| Formula | Space group | System | Theory | Remark | Result | lab value |
|---|---|---|---|---|---|---|
| cubic La3Sb5O12 | I-43m, No. 217 | Pb dopant on a Sb site (Pb(Sb)) | the study of a defect (r2SCAN, against HSE06's band edges) | - | formation energy of the defect with the Fermi level at mid-gap, under growth conditions that favour it 0.09 eV; defect formation energy E_f (most stable site, EF at mid-gap, growth conditions favoring the defect) 0.06 eV | - |
| hexagonal Zr4AlN3 | P6_3/mmc, No. 194 | spin-paired calculation | DFT-r2SCAN | - | volume per atom 14.2 Å³ per atom | - |
| trigonal Nb2C(0001) slab | P-3m1, No. 164 | - | DFT-r2SCAN | on (0001), with the saddle 0.52 eV below the gas | dissociative adsorption barrier of gas-phase H2O (r2SCAN) 0.00 eV | - |
| monoclinic CrHoO4Cl | C2/m, No. 12 | - | r2SCAN+rVV10 | 4f moments left out | total magnetic moment per atom 0.00 μ_B/atom | - |
| dehydroxylated pyrophyllite (Al2Si4O11) | - | - | DFT-HSE06 | - | theoretical Eg (direct) 6.12 eV | - |
| trigonal Zr2HfSe6 | P-3m1, No. 164 | - | DFT-HSE06 | - | theoretical bandgap energy 1.11 eV | - |
| trirutile Al2TeO6(110) slab | - | - | r2SCAN+U+rVV10 | - | IE (semilocal DFT) 8.46 eV; CBM depth below vacuum (semi-local functional) 5.37 eV | - |
| RuRh16Pt7 | Cm | dilute Ru solute | DFT-r2SCAN | - | dopant solution energy -0.04 eV; enthalpy of solution of the dopant at saturation 0.05 eV; change in supercell volume induced by a single dopant atom -1.8 Å^3; solute-vacancy binding energy -0.10 eV | - |
| monoclinic FeSrTeO6 | C2, No. 5 | - | DFT-HSE06 | - | maximum magnetic moment on an individual atom 3.29 μ_B; saturation magnetisation μ_0M_s 0.00 T; ferromagnetic stabilization energy relative to the lowest competing magnetic order -2 meV per magnetic atom | - |
| anti-PbCl2-type Rb2Te | - | - | DFT-r2SCAN | - | total magnetic moment per atom 0.00 μ_B/atom | - |
| monoclinic BiZnMn | P2_1/m, No. 11 | - | DFT-r2SCAN | the magnetic order is undecided | maximum magnetic moment on an individual atom 3.81 μ_B; saturation magnetisation μ_0M_s 0.00 T; abs(P(EF)) 0.00 %; ferromagnetic stabilization energy relative to the lowest competing magnetic order -3 meV per magnetic atom | - |
| monoclinic AlAgSeS | Cc, No. 9 | - | DFT-HSE06 | - | total magnetic moment per atom 0.00 μ_B/atom | - |
| trigonal SrLi2Se2 | P-3m1, No. 164 | - | QSGW with the vertex | - | QP energy gap at the vertex-corrected QSGW level 5.01 eV; minimum direct band gap from QSGW with vertex corrections 5.28 eV | - |
| rhombohedral Co3Mg2Si | R-3m, No. 166 | - | DFT-PBEsol | - | maximum magnetic moment on an individual atom 0.87 μ_B; saturation magnetisation μ_0M_s 0.37 T; abs(P(EF)) 62 %; ferromagnetic stabilization energy relative to the lowest competing magnetic order 5 meV per magnetic atom | - |
| Y2CrSbO7 | Imma | - | DFT-HSE06 | - | volume per atom 11.9 Å³ per atom | - |
| RhNbO4 | I41md | - | DFT-r2SCAN | - | K0 240 GPa | - |
| U3Pt5Si | Ima2 | - | DFT-r2SCAN | - | mass density 16.33 g/cm3; energy relative to the most stable decomposition products 7 meV/atom; crystal binding energy relative to isolated atoms 6.45 eV/atom; density of states at the Fermi level 0.80 per eV per atom | - |
| orthorhombic Ga4LaCa2(001) slab | Immm, No. 71 | - | RPBE | on (001), N next to Ca, H to Ga | dissociative chemisorption energy of NH3 with fragments on neighbouring sites at the RPBE level -0.57 eV | - |
| trigonal GaAgS2 | P3m1, No. 156 | - | DFT-r2SCAN | - | formation energy per atom -0.49 eV/atom | GaAgS2 (I-42d): formation enthalpy = -302.8 kJ/mol (298 K, EMF) |
| tetragonal Zn4Rh2La | P4_2/mnm, No. 136 | - | DFT-r2SCAN | - | volume per atom 17.0 Å³ per atom | - |
| trigonal SnCu2BaS4 | P3_121, No. 152 | - | DFT-HSE06 | - | theoretical bandgap energy 1.60 eV | band gap = 1.88 eV (UV-vis diffuse reflectance) |
| Ag8Hg3Sn4ReSe16 | P1 | - | r2SCAN+rVV10 | - | theoretical bandgap energy 0.20 eV | - |
| orthorhombic GaMg6Li(001) slab | Amm2, No. 38 | - | the study of adsorption in HSE06 (starting from r2SCAN's structures) | - | Cl adsorption energy (HSE06) -1.879 eV | - |
| NiBe | Pm-3m | - | DFT-r2SCAN | - | modulus of elasticity in shear 71 GPa; E-modulus 190 GPa | Young's modulus = 186 GPa (B2) |